Simulation summary

compound & symmetry & case & functional & computed minimum direct band gap [eV] & measured \\
\hline
wurtzite boron nitride & - & uniaxial [11$\bar{2}$0] strain of -4.5%, laterally clamped & GW (G0W0@PBEsol) & 9.936 & BN (hexagonal layered, P63/mmc): smallest direct gap 6.36 eV (film, 300 K, photocurrent excitation spectroscopy) \\
In$_2$O$_7$Ti$_2$ & #12 & ε$_{biax}$ = -3% in the (001) plane, all other strains zero & optB88-vdW & 3.253 & - \\
Al$_2$AsIn$_2$Sb$_3$ & #115 & with the lattice vectors of In$_2$Al$_2$PSb$_3$ & PBEsol & 0.413 & - \\
S$_2$SeTeZn$_4$ & #121 & - & HSE06 & 2.305 & - \\
copper(I) tetracyanoborate (CuBC$_4$N$_4$) & #215 & ε$_{biax}$ = -2.4% in the (001) plane & HISS & 5.600 & - \\
AuLaSe$_2$ & #12 & - & HSE06 & 1.994 & - \\
AgCdLaSb$_2$ & #156 & under an applied pressure of 2 GPa & DD-RSH-CAM & 0.900 & - \\
BaCs$_2$SSe$_3$Zn$_2$ & #8 & - & HSE06 & 2.587 & - \\